WMoS2Te2 (space group P-6m2), Nb_Mo center, on 1 of 4 sublattice sites by PBE+D3(BJ) => substitution energy -1.37 eV
monoclinic Nb6C5(110) surface, 4.5-Å-thick slab by PBEsol => work function 2.86 eV
Ti (space group P6/mmm) by LDA => density of states within about 0.4 eV of the Fermi level 1.111 states/eV per atom
ZnCl2 (space group P42/nmc), sheet, 2 layers by HSE06@PBE => ionization energy 8.76 eV
WGeSi, (100)-oriented slab, about 8 Å thick, with vanadium in place of the outermost germanium by LDA => work function 4.67 eV
Al2SbAs (space group P4mm), sheet, 4 layers by PBE+D3(BJ) => mean distance to the nearest neighbour 2.611 Å, height between the outermost atoms 20.05 Å, mean spacing of the layers 5.561 Å
RuCoNi2Si8 (space group P4/mmm), Au_Ni center, on 1 of 4 sublattice sites by r2SCAN (remark: doubtful: it includes the strain energy of another functional's geometry) => substitution energy 1.89 eV
MnCo3 (space group Pm-3m) by PET-OMat-S (machine-learned potential) => volume 10.3 Å³/atom
MgZnF4(100) surface (space group Cmmm), 6.7-Å-thick slab by PBE => mean distance to the nearest neighbour 1.977 Å, distance between the film's outermost nuclei 6.179 Å, shortest distance between two atoms 1.908 Å
silicon-III(001) surface, H-terminated 6.7 Å slab by HSE03 => ionization energy 4.66 eV
ZrSiC2 (space group P3m1), N_C center (site 2 of 6), on 1 of 24 sublattice sites by BLYP (remark: doubtful: the moment doesn't fit the electron count, so bands are partly filled on this k-mesh) => net spin moment of the cell 0.545 μB, largest spin moment on one atom 0.037 μB
MgAl4(001) surface (space group C2/m), 12.5-Å-thick slab by PBEsol => surface energy 1.17 J/m2
GaAlNAs(11-20) surface (space group P3m1), 5.4-Å-thick slab by r2SCAN (remark: doubtful: it includes the strain energy of another functional's geometry) => surface energy 0.51 J/m2
CsCl-type SrCd by WC => density of states within about 0.4 eV of the Fermi level 0.749 states/eV per atom
NiCuAl2(110) surface (space group P4/mmm), 8.2-Å-thick slab by PBE => density of states within about 0.2 eV of the Fermi level 0.367 states/eV per atom
β-tin nitride(0001) surface (space group P6_3/m), 6.9-Å-thick slab by PBEsol => ionization energy 5.29 eV; vs measured: Sn3N4 (Fd-3m): ionisation energy 5.9 eV (film)
C14 HfAl2(10-10) surface (space group P6_3/mmc), 9.1-Å-thick slab by PBEsol => density of states within about 0.2 eV of the Fermi level 0.501 states/eV per atom
WVSe2Te2 (space group P-6m2), S_Se center, on 1 of 8 sublattice sites by rVV10 => density of states within about 0.4 eV of the Fermi level 0.328 states/eV per atom, spin polarisation near the Fermi level -25.70 %, net spin moment of the cell 3.791 μB, largest spin moment on one atom 0.857 μB
Sn3SeTe2(10-10) surface (space group P-3m1), 3.8-Å-thick slab by PET-OMAD-S (machine-learned potential) => surface energy 0.54 J/m2
Ga2AlN3 (space group P3m1), O substituting for N (site 3 of 6), 1 in 18 by PBE => theoretical widest gap near the Fermi level 1.705 eV, theoretical gap between filled and empty levels 0.000 eV; vs measured: Ga2AlN3 (alloy, P63mc): band gap 4.09 eV (film, photoluminescence peak)
CoCu2(111) surface (space group Fm-3m), 12.8-Å-thick slab by MACE-MPA-0 (machine-learned potential) (remark: doubtful: the cells may differ in a second way, such as a distortion that only some of them made, so their differences needn't come from the stated change) => surface energy -1.28 J/m2
CdI2-type hafnium diselenide by PBE0@PBE => theoretical smallest direct gap 2.921 eV; vs measured: smallest direct gap 2.02 eV (1T, reflectivity)
InAlP2(110) surface (space group Pmc2_1), 10.4-Å-thick slab by PBEsol => surface energy 0.71 J/m2
trigonal tellurium (space group P3_121) by HSE06 => theoretical smallest direct gap 0.613 eV; vs measured: band gap 0.34 eV (bulk)
In4AlGaAs6 (space group Cm) by PBEsol => shear modulus (Hill average) 29.97 GPa, Young's modulus (Hill average) 76.97 GPa, highest zone-centre vibration of the computed cell 339.3 cm⁻¹, energy of mixing from In2GaAs3 and In2AlAs3 in the Cm structure 0.723 meV/atom, Poisson's ratio (Hill average) 0.284, Vickers hardness (empirical estimate) 4.526 GPa
Al2Ga2SbAs3 (space group Cmm2) by GFN1-xTB (tight binding) => bulk modulus 60 GPa
titanium dioxide-II(001) surface (space group Pbcn), 7.3-Å-thick slab by LDA => ionization energy 6.98 eV; vs measured: TiO2 (P42/mnm): ionisation energy 7.57 eV (single crystal, (001) face, UPS work function plus XPS valence-band edge)
molybdenum digermanide (MoGe2) (space group Pnma) by optB86b-vdW (remark: doubtful: it includes the strain energy of another functional's geometry) => energy of formation -0.18 eV/atom
Cs2MnH3F3 (space group Fmm2) by r2SCAN => net moment 0.33 μB/atom
NiAl2O4 (space group Fddd), neutral Ni vacancy, 28-atom cell by r2SCAN => density of states within about 0.4 eV of the Fermi level 0.148 states/eV per atom, spin polarisation near the Fermi level -75.96 %, net spin moment of the cell 8 μB, largest spin moment on one atom 1.877 μB
Na6PBi (space group P-6m2), neutral V_Na center (11-fold site), 24-atom host supercell, chemical potentials taken from the elemental phases by PBE+D3(BJ) (remark: doubtful: it includes the strain energy of another functional's geometry) => defect formation energy 1.17 eV
YPb2VO6 (space group Amm2) by vdW-DF (remark: doubtful: it includes the strain energy of another functional's geometry) => energy of formation -2.40 eV/atom